Computed values

Formula; Symmetry; Case; observed; Method; Remark; Result
ReAu2Cl6; #148; -; -; HSE06@PBE; not the ground state; net spin moment 0.3 μB/atom
VNbTa2Si2; Amm2; at 6 GPa; -; SCAN; -; density of states within about 0.2 eV of the Fermi energy 0.491 states/eV per atom
SnSi11; #21; +0.75% biaxial strain in the (001) plane; -; PBEsol; -; "density of states within about 0.4 eV of the Fermi energy 0.366 states/eV per atom; mean in-plane stress (negative in compression) 1.696 GPa"
Hg3Cd; P63/mmc; -; -; r2SCAN; -; density of states within about 0.2 eV of the Fermi energy 0.266 states/eV per atom
CuAu-ordered InGaSb2; -; -; Ga0.5In0.5Sb (alloy, F-43m): band gap 0.43 eV; r2SCANh; -; computed band gap 0.6 eV
Cd2Ru2O7; #227; -; -; SevenNet-l3i5 (machine-learned potential); -; "longitudinal wave speed c_L in a polycrystal 6.244 km s⁻¹; transverse elastic wave velocity in the polycrystal 3.108 km s⁻¹; θ_D from the mean sound velocity 450.3 K"
NiPt; #3; -; -; MACE-MPA-0 (machine-learned potential); -; volume per atom 14 Å3/atom
α-bismuth niobate; -; +1.5% shear strain between [100] and [010]; -; WC; -; effective mass of electrons 0.92 m₀
TaNbRu6; P4/mmm; -1.5% uniaxial strain along [100]; -; r2SCAN; -; volume per atom 15 Å3/atom
NbTi2Si6; #21; -; -; PBEsol; -; density of states within about 0.2 eV of the Fermi energy 0.308 states/eV per atom
InB4P5; #8; -; -; PET-OMAD-S (machine-learned potential); -; heat of formation -0.2 eV atom⁻¹
Rb2PbGeO4; #5; -; -; PBEsol; -; computed E_g^dir 2.740 eV
GaAl5P5Sb; #8; on the lattice of GaAl5P5As; -; PBE; -; computed E_g^dir 0.847 eV
mercury telluride (HgTe); #216; -; bulk modulus 44 GPa (cubic ZnS type, mean cation polyhedral modulus, equals crystal's by symmetry); Stillinger-Weber (force field); -; compression modulus 42 GPa
LiNiHfO4; #63; -; -; PBE+U; -; largest local magnetic moment (spin contribution) 1.570 Bohr magnetons
YLuTa2O8; #3; -; -; PBEsol; -; computed band gap 4.0 eV
Zn2GaIn3O8; #166; -; -; PBEsol; -; effective mass of electrons 0.19 m₀
CdB4Ge; #47; -; -; PBE; -; computed band gap 0.0 eV
CsGaOS; #25; -; -; MACE-MPA-0 (machine-learned potential); -; softest optical mode frequency at q = 0 (negative if unstable) 28.49 cm-1
α-vanadium pentoxide; -; -; band gap 2.1 eV; RPBE; -; computed band gap 1.7 eV
Sn2SSe; -; 2D form; -; PET-OMAD-S (machine-learned potential); -; mean 2D Young's modulus 30.59 N/m
CsLiMoSe4; #216; -; -; RPBE; -; softest optical mode frequency at q = 0 (negative if unstable) -38.01 cm-1
In2Ga3As5; #119; -; -; MACE-MPA-0 (machine-learned potential); -; softest optical mode frequency at q = 0 (negative if unstable) 48.20 cm-1
Cd2HgTe3; C222; -; -; PBE; -; "mass density 6.137 g/cm³; average distance from each atom to its closest neighbor 2.869 Å; a 6.632 Å; lattice constant b 19.89 Å; cell parameter along the c axis 6.631 Å"
Ga4NP3; #115; -; -; revPBE+D3(BJ); -; volume per atom 18 Å3/atom
AlB2N2As; #8; -; -; PW91; -; computed band gap 0.0 eV
NbSSe; #160; +1.6% biaxial strain in the (0001) plane; -; GFN1-xTB (tight binding); -; "density of states within about 0.2 eV of the Fermi energy 1.492 states/eV per atom; ⟨v_F⟩ 1.096 10⁵ m/s; energy difference ΔE with respect to the unstrained lattice 3.398 meV/atom; mean in-plane stress (negative in compression) 1.778 GPa"
Pt4Tl2Bi3Br3; -; 2D form; -; vdW-DF-cx; doubtful; ionization potential (IP) 5.1 eV
TiSiC2; #160; -; -; TPSS; -; volume per atom 12 Å3/atom
rock-salt CsCl; Fm-3m; +2% biaxial strain in the (001) plane; unstrained CsCl (Pm-3m): band gap 8.3 eV; PBEsol+SOC; -; computed E_g^dir 4.776 eV
SnS2O6; Pa-3; -; -; SevenNet-l3i5 (machine-learned potential); -; softest optical mode frequency at q = 0 (negative if unstable) 56.65 cm-1
bismuth selenochloride (BiSeCl); #62; +2.25% shear strain between [010] and [001]; -; PBE; -; hole effective mass (harmonic mean over directions) 1.015 m₀